Calculated properties

1. ordered Cd$_{0.25}$Hg$_{0.75}$S$_{0.5}$Te$_{0.25}$Se$_{0.25}$ (space group Imm2), 100% unlike-species pairs, Imm2 ordering: sX-LDA (remark: doubtful: it includes the strain energy of another functional's geometry) energy relative to the Amm2 order -7.692 meV/atom
2. C49 HfGe$_2$, +3% uniaxial strain parallel to [100]: DFT (r2SCAN) volume 17.9 Å³ per atom [experiment: unstrained HfGe2 (Cmcm): volume 18.03 Å³/atom (diffraction)]